In2SiS in I-42d | DSH | calculated E$_{g}$ 1.29 eV
C40 CrSi$_{2}$, (0001) in-plane biaxial strain of -0.5% | revM11 | calculated E$_{g}$ 6.13 eV [expt.: unstrained CrSi2 (P6222): band gap 0.35 eV]